Simulation summary

orthorhombic Cs₃₅Au₃₆ in Pmm2 by r2SCAN => density 6.78 g/cm³, energy above competing phases 21 meV/atom, cohesive energy 2.42 eV/atom, states at Fermi level 0.13 per eV per atom
BaCu3Ga5 in I4mm by r2SCAN => net moment 0.00 μB per atom
monoclinic Sr₂BiFeO₆ in P2₁/m by r2SCAN+U => density 6.67 g/cm³, energy above competing phases 31 meV/atom
tetragonal Ba₂GeSiP₄ in P4₁2₁2 by r2SCAN => density 4.07 g/cm³, energy above competing phases 24 meV/atom, cohesive energy 4.09 eV/atom
orthorhombic Mo₂CrAl₃Ge₃ in Fdd2, double counting: fixed, bands: pbesol, kelvin: 600 by PBEsol+DMFT at 600 K with a fixed double counting, paramagnetic => paramagnet's gap by DMFT 0.0 eV, paramagnet's largest lasting local moment along one axis by DMFT 1.86 μB, largest instantaneous local moment along one axis by DMFT 2.64 μB
monoclinic BaPdSc₂O₆ in P2₁/c by r2SCAN => density 5.41 g/cm³, energy above competing phases 113 meV/atom, cohesive energy 5.77 eV/atom
K2NiF4-type Ba₂RuO₄ by r2SCAN => energy of formation -2.26 eV per atom
tetragonal K₄MoO₄ in P4̄2₁c by r2SCAN => net moment 0.00 μB per atom
monoclinic MnFe₆Al₃ in P2₁/m by r2SCAN => volume 12.5 Å³ per atom
orthorhombic ThZr₅Ni₂ in Amm2 by r2SCAN => net moment 0.00 μB per atom
monoclinic Sn₄C in P2₁/m by r2SCAN => volume 30.7 Å³ per atom
tetragonal SrCaTiO₄ in P4/nmm, (001) surface by r2SCAN+rVV10 => surface energy 0.92 J/m²
ScNiSb in F-43m by r2SCAN => density 6.01 g/cm³, energy above competing phases 601 meV/atom, cohesive energy 4.13 eV/atom
triclinic Bi₄Fe₂O₉ in P1 by r2SCAN+rVV10 => magnetisation with spins free to turn 0.00 T, lead of the lowest order, collinear or not, over parallel spins 320 meV per magnetic atom
monoclinic Bi₂FePdO₆ in Pc by r2SCAN+U+rVV10 => density 8.07 g/cm³
3R-niobium diselenide in R3m by r2SCAN+rVV10 => volume 22.5 Å³ per atom [measured: volume = 21.62 Å³/atom (diffraction)]
orthorhombic Ba₃MoS₆ in Cmc2₁ by r2SCAN => net moment 0.00 μB per atom
monoclinic PdZrO₃ in P2₁ by r2SCAN => energy of formation -2.41 eV per atom
NbMoO2 in Pm by r2SCAN => density 7.03 g/cm³, energy above competing phases 252 meV/atom, cohesive energy 6.28 eV/atom, states at Fermi level 0.45 per eV per atom
VCu2Bi in I4/mmm by r2SCAN+rVV10 => volume 16.7 Å³ per atom
triclinic Sc₂MoO₅ in P1̄ by r2SCAN => largest atomic moment 0.34 μB, magnetisation 0.00 T, lead of parallel spins over the best other order -5 meV per magnetic atom
trigonal Mg₃Sc₂N₄ in P3̄m1 by r2SCAN => energy of formation -1.21 eV per atom
tetragonal Ta₂OsSi in P4₂/n by PBEsol => energy of formation -0.51 eV per atom
orthorhombic Hf₆AlP₂ in Ibam by r2SCAN+rVV10 => net moment 0.00 μB per atom
rhombohedral Na₂NiIn₂O₅ in R3m by r2SCAN+U => bulk modulus 114 GPa
rhombohedral Bi₃InTe₆ in R3m by r2SCAN+rVV10 => density 7.19 g/cm³, energy above competing phases 6 meV/atom, cohesive energy 2.83 eV/atom
tetragonal Cr₂CoGa in P4/mmm by r2SCAN (remark: the magnetic order is undecided) => largest atomic moment 2.78 μB, magnetisation 0.02 T, size of the spin polarisation at Fermi level 4 % [measured: Cr2CoGa (phase not stated): saturation magnetisation = 0.0528 T (possibly incomplete atomic order)]
monoclinic YIrO₄ in P2₁/c by r2SCAN => density 7.88 g/cm³, cohesive energy 5.87 eV/atom
orthorhombic Ni₄Nb₂O₉ in Pbcn by r2SCAN+U => bulk modulus 180 GPa
triclinic Au₇Sn₂C in P1̄ by r2SCAN => volume 19.1 Å³ per atom
orthorhombic ScGeBO₅ in Cmme by r2SCAN => net moment 0.00 μB per atom
rhombohedral molybdenum(III) oxide in R3̄c by HSE06 => calculated band gap 0.39 eV